Calculated properties

DFT-PBEsol run on disilicon dinitride oxide (Si2N2O) in Cmc2_1, -3% (001) biaxial strain finished: lattice parameter a = 8.663 Å, length of lattice vector b = 5.355 Å, unit-cell parameter c = 4.891 Å, density ρ = 2.933 g/cm^3, mean nearest-neighbour distance = 1.661 Å, shortest O–neighbor distance in the first coordination shell = 1.624 Å [measured: Si2N2O (Cmc21): a = 8.872, b = 5.492, c = 4.849 Å (diffraction, on the paper's own axes); unstrained Si2N2O (sinoite, Cmc21): density 2.84 g/cm³]
DFT-r2SCAN run on La3NbO7 in Cmcm finished: lattice parameter a = 11.18 Å, length of lattice vector b = 7.556 Å, unit-cell parameter c = 7.778 Å, density ρ = 6.282 g/cm^3, mean nearest-neighbour distance = 2.159 Å, shortest O–neighbor distance in the first coordination shell = 1.992 Å [measured: a = 11.167, b = 7.629, c = 7.753 Å (diffraction, on the paper's own axes)]
DFT-PBE run on HfTi3O8 in C2/m finished: lattice parameter a = 9.377 Å, length of lattice vector b = 6.080 Å, unit-cell parameter c = 4.707 Å, density ρ = 5.569 g/cm^3, mean nearest-neighbour distance = 1.974 Å, cell angle beta (conventional cell) = 90.42 °
DFT-PBEsol run on Hf2TiWO8 in Pmmm, uniaxially strained by +0.8% along [100] finished: lattice parameter a = 3.093 Å, length of lattice vector b = 6.689 Å, unit-cell parameter c = 6.769 Å, density ρ = 8.498 g/cm^3, mean nearest-neighbour distance = 2.018 Å, shortest O–neighbor distance in the first coordination shell = 1.991 Å